Computed values

According to DFT (PBEsol), NaC(110) surface (#142) (9.5 Å film) has a conduction band minimum below the vacuum level of 1.64 eV.
According to DFT (PBEsol), the (100) surface of Ti5MoN6 (C2/m) (4.5 Å film) has a surface energy per unit area of 2.96 J/m².
According to DFT (LDA), a C substitutional on B (CB) (site 2 of 3) in MoB2 (#194) (12.5% C) has a DOS within ~0.4 eV of EF of 0.376 states/eV per atom.
At the DFT (r2SCAN) level, Mo shows a lattice constant a of 3.151 angstrom, a volumetric mass density of 10.18 g/cm^3, an avg. NN distance rNN of 2.729 angstrom and a minimum atomic pair distance r_min of 2.729 angstrom. Measurements on Mo (Im-3m) find a = 3.14 Å and a density of 10.2 g/cm³ (bc cubic, 293 K).
According to hybrid DFT (HSE06), a neutral Se vacancy in a sheet of BiSbSeTe2 (35-atom cell) has a calculated widest DOS gap near the Fermi level EF of 0.776 eV and a calculated energy gap between occupied and unoccupied states of 0.776 eV.
At the vdW-DF-C09 level, NbP(110) surface (#109) (4.7 Å film) shows a calculated Eg of 0.00 eV. Measurements on bulk NbP (non-centrosymmetric tetragonal, I41md) find a band gap of 0 eV (metallic, no gap).
At the PET-OMAD-S (machine-learned potential) level, HfZr2TiN2 (Amm2) shows a ΔHf of -1.42 eV atom⁻¹.
At the PET-OMat-S (machine-learned potential) level, In6As2SbP3 (#8) (remark: doubtful: the cell and its end members may not have kept one structure) shows a formation energy referenced to the Cmc21 phases of In3AsSb2 and In3AsP2 of 22.18 meV/atom.